## TaNb2VO10 in Pm, -0.75% uniaxial strain along [100]
r2SCAN+D3(BJ) results
volume: 11.9 Å^3/atom

## rhombohedral ordered Ga0.5Al0.5Sb in R3m, (0001)-plane biaxial strain: +0.5%
GGA-PBE results
volume: 30.4 Å^3/atom

## Mg4Se3S5 in P1
LDA results
volume: 20.8 Å^3/atom

## tetragonal ordered Sr0.5Ca0.5TiO3 in I-42m, (001)-plane biaxial strain: -2.4%
r2SCAN+D3(BJ)-ATM results
volume: 11.1 Å^3/atom

## TiCoAl2 in P3m1
EAM (force field) results
remark: doubtful: it relaxed to a cell whose proportions differ from the given one's by over 8%
volume: 15.6 Å^3/atom

## monoclinic Hf2Ti5IrSi8 in Pm, (010)-plane biaxial strain: +2.4%
r²SCAN results
volume: 15.5 Å^3/atom

## Y4PTe3 in Pm-3m
optB88-vdW results
volume: 27.8 Å^3/atom

## hexagonal ordered Ge0.75Si0.25 in P63mc
revTPSS results
volume: 22.3 Å^3/atom

## trigonal MgZn5O6 in P3m1, -1% uniaxial strain parallel to [1-100]
PET-MAD-S 1.6 (machine-learned potential) results
volume: 11.8 Å^3/atom

## CsGa7 in R-3m, +1% uniaxial strain along [0001]
GGA-PBEsol results
volume: 22.7 Å^3/atom
experiment: unstrained CsGa7 (R-3m): volume 22.97 Å³/atom (diffraction)

## orthorhombic MnFe2Pt4Co5 in Pmmm
GGA-PBEsol results
volume: 12.4 Å^3/atom

## bixbyite In2O3 in Ia-3
PET-MAD-S 1.6 (machine-learned potential) results
volume: 13.1 Å^3/atom
experiment: volume 12.94 Å³/atom (diffraction)

## hexagonal BaZrAg2Pb2 in P-62m, 2 GPa
MACE-MPA-0+D3(BJ) (machine-learned potential) results
volume: 24.7 Å^3/atom

## orthorhombic BaPbRu2O6 in Imm2
SevenNet-0 (machine-learned potential) results
volume: 13.1 Å^3/atom

## CsCl-type rhodium aluminide
GGA-PBE results
volume: 13.6 Å^3/atom

## monoclinic ordered Ge0.1875Si0.8125 in Cm, (001)-plane biaxial strain: -0.8%
GGA-PBE results
volume: 20.8 Å^3/atom

## Y3InC in Pm-3m, +1.2% biaxial strain in the (110) plane
GGA-PBEsol results
volume: 23.4 Å^3/atom

## orthorhombic diniobium pentoxide in Pmm2
LDA results
volume: 12.1 Å^3/atom
experiment: Nb2O5 (C2/c): volume 11.91 Å³/atom (diffraction)

## GeBr4 in P21/c, at 1 GPa
r2SCAN+D3(BJ) results
volume: 31.1 Å^3/atom
experiment: GeBr4 (P21/c) at ambient pressure: volume 34.68 Å³/atom (93 K, diffraction)

## hexagonal Ag2Ga in P-62m, (0001)-plane biaxial strain: +0.5%
PET-OMat-S (machine-learned potential) results
volume: 17.4 Å^3/atom

## orthorhombic ordered In0.5Sc0.5N in Pna21, +1.2% uniaxial strain parallel to [100]
PET-OMAD-S (machine-learned potential) results
volume: 14.8 Å^3/atom

## orthorhombic tin(IV) oxide in Fddd
rigid-ion Morse (force field) results
volume: 24.1 Å^3/atom
experiment: SnO2 (P42/mnm): volume 11.97 Å³/atom (diffraction)

## WZ aluminium arsenide
GGA-PBE results
volume: 23.6 Å^3/atom
experiment: AlAs (F-43m): volume 22.67 Å³/atom (diffraction)

## orthorhombic Ni4B3, (001)-plane biaxial strain: -3%
PET-MAD-S 1.6 (machine-learned potential) results
volume: 8.0 Å^3/atom
experiment: unstrained Ni4B3 (Pnma): volume 8.36 Å³/atom (diffraction)

## tetragonal ordered Hf0.25Zr0.75O2 in P-42m
GGA-PBEsol results
volume: 11.0 Å^3/atom

## SnSiO4 in F-43m
rigid-ion Morse (force field) results
volume: 22.5 Å^3/atom

## tetragonal Ba2ZrTaO6 in P4/mmm, -1% uniaxial strain parallel to [100]
MACE-MPA-0 (machine-learned potential) results
volume: 14.7 Å^3/atom

## rhombohedral ordered Si0.5Ge0.5 in R-3m, +1.5% uniaxial strain parallel to [0001]
Tersoff (force field) results
volume: 21.5 Å^3/atom

## orthorhombic Pb5ZnS4Se2 in Amm2
LDA results
volume: 24.5 Å^3/atom

## monoclinic ruthenium tetraoxide in C2/c
LDA results
volume: 12.7 Å^3/atom

## tetragonal MnFeCo3Ni3 in P4mm
GGA-PBE results
volume: 11.2 Å^3/atom

## brizziite (sodium metaantimonate)
CHGNet 0.3.0 (machine-learned potential) results
volume: 13.6 Å^3/atom
experiment: volume 12.92 Å³/atom (diffraction)